crystal  symmetry  case  experimental value  theory  remark  atomic volume [A^3/atom]
Ni3TeO6-type ScSbMn2O6  -  -  -  HISS  not the ground state  11
Mn3Ru  Pm-3m  -  -  LDA  doubtful  11
Sr6S5Te  C2/m  -  -  HSE06  -  29
lithium thallium gallium sulfide Li2TlGaS4  I-4, No. 82  -  -  PBEsol  -  21
WCo2Al3 intermetallic  P4/mmm, No. 123  -  -  LDA  -  12
Zr3PtGa5 intermetallic  P-62m, No. 189  -  -  PBEsol  -  17
B35 iron germanide  -  -  FeGe (P213): volume 12.89 Å³/atom (diffraction)  HISS  -  16
cadmium mercury zinc sulfide Cd2HgZnS4  P-4m2, No. 115  -  -  PBEsol  -  23
Pd7Cu  Fm-3m  -  -  OFR2  -  14
Hf3Zr2S6Se4  P3m1  -  -  rev-vdW-DF2  -  23
vacancy-ordered double perovskite rubidium hexachlorostannate  -  under uniaxial strain of +2% in the [001] direction  unstrained Rb2SnCl6 (Fm-3m): volume 28.94 Å³/atom (diffraction)  PBEsol  -  29
CsB3S5  P1, No. 1  -  -  PBEsol  -  23
Cs2RbKH4  P4/mmm  -  -  LDA  -  26
InAl3SbAs3  P3m1  +3% biaxial strain in the (10-10) plane  -  HSE06  -  27
strontium vanadium oxide SrVO2  C2/m, No. 12  -  -  PBEsol  -  12
Ag2GaBSSe3  P1, No. 1  -  -  r2SCAN+D3(BJ)-ATM  -  21
RbKCaSnO4  P2/m, No. 10  -3% (001) biaxial strain  -  PBEsol  -  15
cobalt digermanide (CoGe2)  Cmce, No. 64  -0.75% (001) biaxial strain  -  HSE06  -  14
yttrium nitride Y3N2  R-3m, No. 166  -  -  rVV10  -  19
Hf5BN4  I4/m, No. 87  -  -  PET-OMAD-S (machine-learned potential)  -  12
Cu2ZnSiSSe3  Cm, No. 8  +0.8% (001) biaxial strain  -  r2SCAN+D3(BJ)  -  20
Si5C  P3m1, No. 156  -  -  SCAN+rVV10  -  17
strontium silver germanide SrAg2Ge2  I4/mmm, No. 139  -  volume 21.49 Å³/atom (diffraction)  AM05  -  21
Ba2Ca2SiGeO8  Pm, No. 6  -  -  MACE-MPA-0 (machine-learned potential)  -  16
Sc5Al3N8  Pmmm  -  -  OFR2  -  10
Ag2CO3  P21/m  at 5 GPa  Ag2CO3 (P21/m) at ambient pressure: volume 12.57 Å³/atom (diffraction)  r2SCAN  -  12
Nb5Pd intermetallic  Cmmm, No. 65  -2% (010) biaxial strain  -  optPBE-vdW  -  17
TeOF2  P1  -  TeOF2 (P21): volume 15.07 Å³/atom (diffraction)  HSE06+D3(BJ)  -  16
Sn2Ge2Te7Se  P1, No. 1  -  -  HISS  doubtful: it relaxed to a cell whose proportions differ from the given one's by over 8%  36
cesium potassium lithium fluoride Cs2K3LiF6  C2, No. 5  -  -  LDA  -  18
Si4C3Ge  P-43m, No. 215  +3% (001) biaxial strain  -  MS-PBEl  -  13
cobalt tantalum oxide CoTaO3  R-3, No. 148  -  -  r2SCAN  -  11